formula	space group	case	measured	theory	remark	result
LiPO$_{2}$	No. 156	-	-	SevenNet-0+D3(BJ) (machine-learned potential)	-	formation energy -1.59 eV per atom
niobium tin selenide NbSnSe$_{4}$	No. 164	-	-	PBE+D3(BJ)	-	volume 23.1 Å³ per atom
NaSr2AsI2	P-6m2	-	-	PBEsol	doubtful	mean electronic relative permittivity 5.608; long-wavelength refractive index (mean over directions) 2.368
2H-WSSe	No. 186	-	-	PBE+D3(BJ)	-	lowest optical phonon at the zone centre (negative if imaginary) 28.01 cm⁻¹; mean electronic relative permittivity 12.45; long-wavelength refractive index (mean over directions) 3.529
ordered Sc$_{0.25}$In$_{0.75}$N	No. 215	-	-	MS2	-	computed smallest direct gap 1.095 eV
TaCl$_{2}$I$_{2}$	No. 71	-	-	r2SCAN+D3(BJ)	-	computed band gap 1.36 eV
nickelskutterudite (NiAs$_{3}$)	-	-	-	r2SCAN	doubtful: it includes the strain energy of another functional's geometry	formation energy -0.20 eV per atom
ordered Ba$_{0.5}$Sr$_{0.5}$ZrO$_{3}$	No. 38	-	-	SevenNet-0 (machine-learned potential)	-	volume 15.1 Å³ per atom
silicon(IV) oxide	No. 19	-	SiO2 (amorphous): static permittivity = 3.9 (298 K)	PBEsol	-	static dielectric constant 4.0
NbSi5C6	P3m1	-	-	r2SCAN+SOC	-	volume 11.0 Å³ per atom
wurtzite CdSe	P63mc	-	-	PBEsol	-	lowest optical phonon at the zone centre (negative if imaginary) 29.84 cm⁻¹
anatase TiO2	I41/amd	+1.2% biaxial strain in the (001) plane	unstrained TiO2 (I41/amd): optical gap = 3.2 eV (the edge, not the first allowed direct transition, at room temperature, by optical absorption)	GW (G0W0@PBEsol)	-	computed band gap 3.48 eV